First-principles data

Q: What does DFT-PBE give for ordered InP0.5Sb0.5(11-20) surface (R3m) (8.9 Å thick)?
A: The ionization potential (IP) is 4.85 eV.

Q: What does rSCAN give for the (11-20) surface of Ga2NAs (P3m1) (7.3 Å film)?
A: The ionization potential (IP) is 5.26 eV.

Task: estimate the PBEsol+D3 result for ordered In0.5Ga0.5Sb(11-20) surface (P3m1) (4.5 Å thick).
Answer: ionization potential (IP) 4.99 eV

Q: What does HSE06@PBE give for a 2D slab of Bi2InSbTe3Se3?
A: The ionization potential (IP) is 5.71 eV.

Task: estimate the DFT-PBEsol result for ordered Zr0.5Ti0.5O2(001) surface (C2/m) (13.0 Å thick).
Answer: ionization potential (IP) 6.74 eV

Task: estimate the DFT-PBEsol result for a 2D slab of HfPtS4 (P2/m) (2 layers thick) (remark: doubtful: the cells may differ in a second way, such as a distortion that only some of them made, so their differences needn't come from the stated change).
Answer: ionization potential (IP) 6.17 eV

Q: What does DFT-r2SCAN give for a (110) film of SiO2 (about 12 Å thick)?
A: The ionization potential (IP) is 8.45 eV.

Task: estimate the DFT-PBE result for the (110) surface of zinc-blende SiGe (F-43m) (7.9 Å film, hydrogen-capped).
Answer: ionization potential (IP) 4.60 eV

Q: What does DFT (LDA) give for a 2D slab of ordered GaSe0.5S0.5 (P3m1) (3 layers thick) (remark: doubtful)?
A: The ionization potential (IP) is 5.75 eV.

Task: estimate the DFT-PBEsol result for the (001) surface of wolframite-type ScTaO4 (P2/c) (5.1 Å film).
Answer: ionization potential (IP) 6.86 eV

Q: What does PW91 give for a 2D slab of ordered HfPtSe1.5S2.5?
A: The ionization potential (IP) is 5.77 eV.

Task: estimate the HSE06@PBE result for Mg6SiGe2(001) surface (Immm) (20.2 Å thick) (remark: doubtful: the step to a band edge, which was taken from another method's bands, may not hold here).
Answer: ionization potential (IP) 4.20 eV

Q: What does DFT-PBEsol give for bismuth trifluoride(100) surface (Pnma) (9.8 Å thick)?
A: The ionization potential (IP) is 7.71 eV.

Task: estimate the DFT-PBEsol result for a (010)-oriented surface of sinoite (disilicon dinitride oxide) (11.1 Å thick).
Answer: ionization potential (IP) 6.61 eV

Q: What does DFT-r2SCAN give for the (111) surface of Cu2O (Pn-3m) (4.8 Å film)?
A: The ionization potential (IP) is 5.26 eV.
As measured, the (111) surface of Cu2O (Pn-3m) has an ionisation energy of 5.54 eV (cuprite, simple cubic, (111) face, 300 K, photoemission with 6 eV laser light).

Q: What does PBE+D3(BJ) give for a 2D slab of O1-nickel dioxide (1L)?
A: The ionization potential (IP) is 8.18 eV.

Task: estimate the DFT-PBE result for a 2D slab of HfPt3S3Se5 (remark: doubtful).
Answer: ionization potential (IP) 5.17 eV

Task: estimate the DFT-PBEsol result for the (100) surface of orthorhombic MgGeN2 (Pna21) (13.8 Å film).
Answer: ionization potential (IP) 4.90 eV

Q: What does PBE+rVV10L give for the (100) surface of Ga3As2Sb (Imm2) (8.3 Å film)?
A: The ionization potential (IP) is 4.80 eV.

Q: What does WC give for a (110)-oriented surface of halite (sodium chloride) (5.9 Å thick)?
A: The ionization potential (IP) is 6.03 eV.
Experiment gives NaCl (Fm-3m) an ionisation energy of 9 eV.

Task: estimate the HSE06@PBE result for cubic cadmium sulfide(110) surface (F-43m) (16.8 Å thick).
Answer: ionization potential (IP) 6.66 eV
Experimentally, CdS (phase not stated) has an ionisation energy of 6.7 eV (single crystal, (110) face, 1x1 surface).

Q: What does HSE06@PBE give for ordered Ge0.5Sn0.5S0.5Te0.5(11-20) surface (R3m) (8.3 Å thick)?
A: The ionization potential (IP) is 5.15 eV.

Q: What does HSE06@PBE give for the (010) surface of AgInS2 (Pna21) (16.3 Å film)?
A: The ionization potential (IP) is 6.55 eV.

Task: estimate the DFT-PBEsol result for hafnium silicate(001) surface (P2_1/c) (7.5 Å thick).
Answer: ionization potential (IP) 5.81 eV